Simulation summary

vdW-DF3-opt1 run on RbAuCdS2 (Pcca), (001) surface, 3.5 Å film finished: E_vac − E_VBM = 5.1 eV
PBEsol run on θ-Al2Cu (I4/mcm), Na substituting for Al, 6.25% Na finished: DOS within ~0.4 eV of EF = 0.353 states/eV per atom
HSE06 run on SrSn2Ge2, (11-20) film, about 10 Å thick (on the ordered crystal's own axes) finished: calculated band gap = 0.0 eV
WC run on ZrAlMoN3 (I4mm), S substituting for N (next to 4 Al, 1 Mo and 1 Zr), 16.7% S finished: DOS within ~0.4 eV of EF = 0.374 states/eV per atom
HSE06 run on AgBC4P2N2 (Cmm2) (remark: doubtful: the cell and its end members may not have kept one structure) finished: alloy formation enthalpy from the P4̄3m parent compounds AgBC₄N₄ and AgBC₄P₄ = -31.39 meV/atom
PBEsol run on Nb₂WCo₉ (P4/mmm, No. 123), neutral W_Co (site 1 of 4), 48-atom simulation cell finished: DOS within ~0.4 eV of EF = 0.939 states/eV per atom
WC run on LiBaP (112̄0) surface (P6̄m2, No. 187), 8.7 Å thick layer finished: calculated minimum direct band gap = 0.691 eV
HSE06 run on Fe6Mn2Co (R-3) (remark: doubtful) finished: alloy formation enthalpy from the P3̄m1 parent compounds Fe₂Co and Fe₂Mn = 7.582 meV/atom
rev-vdW-DF2 run on L12 Ni₃Ge, Nb_Ni, 1-in-24 replacement finished: DOS within ~0.4 eV of EF = 0.677 states/eV per atom
r2SCAN run on Hf₂Ni₂Zn₃ (100) surface (C2/m, No. 12), 8.2 Å thick layer finished: average nearest-neighbor distance = 2.430 angstrom, film thickness (nucleus to nucleus) = 6.234 angstrom, minimum atomic pair distance r_min = 2.404 angstrom
PBEsol+D3(BJ) run on Ge3As2P (C2/m), sheet, 1 layer finished: E_vac − E_VBM = 5.4 eV
PBEsol+D3(BJ) run on CsAgTeS₃ (P2₁/c, No. 14), Sb_S (site 3 of 3), 1-in-12 replacement (remark: doubtful) finished: M_tot per cell = 0.333 μB, maximum local spin moment = 0.160 μB
SOGGA run on Pd₇Cu₃ (C2/m, No. 12), neutral Hᵢ, 30-atom simulation cell finished: DOS within ~0.4 eV of EF = 1.032 states/eV per atom
PBEsol run on clinopyroxene MgGeO3 (C2/c), Ca substituting for Mg (site 2 of 2), 1 in 8 finished: calculated largest gap near EF = 2.702 eV, calculated HOMO-LUMO energy gap ΔEHL = 2.702 eV [experimental value: undoped MgGeO3 (Pbca): optical gap = 5.68 eV (polycrystal, 295 K, diffuse reflectance)]
rSCAN run on Sn₃Ge₃Si (Cm, No. 8), neutral Ge_Si (site 1 of 2), 42-atom supercell, referenced to the pure elements (remark: doubtful: it includes the strain energy of another functional's geometry) finished: formation energy E_f = -0.2 eV
MS2 run on Nb6C5N (P-31m), neutral C interstitial, 36-atom cell finished: DOS within ~0.4 eV of EF = 0.390 states/eV per atom